First-principles data

Q: What does r2SCAN+D3(BJ) give for NbSe7Sn3Te (P3m1)?
A: The V/N is 25 Å³/atom.

Q: What does GGA-PBEsol give for CrPt6Bi intermetallic (P4/mmm)?
A: The V/N is 16 Å³/atom.

Q: What does GGA-PBEsol give for potassium gallium tin sulfide (KGaSnS4) (I-4)?
A: The V/N is 28 Å³/atom.

Task: estimate the MS0 result for NbMo7 intermetallic (P4/mmm) (P = 20 GPa).
Answer: V/N 15 Å³/atom

Q: What does r²SCAN give for AsB3InP3 (Cm) (biaxial ε_∥ = -1%, (001) plane)?
A: The V/N is 15 Å³/atom.

Task: estimate the HSE06 result for AgCNSe (Pnnm).
Answer: V/N 24 Å³/atom

Q: What does GGA-PBEsol give for Ta6V2Pd (Immm)?
A: The V/N is 16 Å³/atom.

When unstrained AsCu3S4 (Pmn21) is measured, the volume is 18.37 Å³/atom (diffraction).
Task: estimate the PET-OMAD-S (machine-learned potential) result for luzonite AsCu3S4 (biaxial ε_∥ = +1.2%, (100) plane).
Answer: V/N 18 Å³/atom

Task: estimate the HSE06 result for WRh2Al intermetallic (P4/mmm) (biaxial ε_∥ = +1%, (100) plane).
Answer: V/N 14 Å³/atom

When O8P2Zn3 (C2/c) is measured, the volume is 12.80 Å³/atom (diffraction).
Task: estimate the GGA-PBEsol result for O8P2Zn3 (Cmce).
Answer: V/N 11 Å³/atom

Task: estimate the EAM (force field) result for Co2Pt2PdNi intermetallic (P4mm) (biaxial ε_∥ = -1.5%, (001) plane).
Answer: V/N 13 Å³/atom

Q: What does r²SCAN give for BiFe2F9 (P321) (remark: not the ground state)?
A: The V/N is 14 Å³/atom.

Task: estimate the GGA-PBEsol result for MnFe5Ga2 intermetallic (I4/mmm).
Answer: V/N 12 Å³/atom

Task: estimate the GGA-PBEsol result for hafnium zirconium nickel silicide (Hf2ZrNi4Si4) (Immm).
Answer: V/N 14 Å³/atom

Task: estimate the mBEEF result for Fr3NaBrCl3 (Amm2).
Answer: V/N 42 Å³/atom

Q: What does rev-vdW-DF2 give for AlAsGa2N2 (C2221)?
A: The V/N is 15 Å³/atom.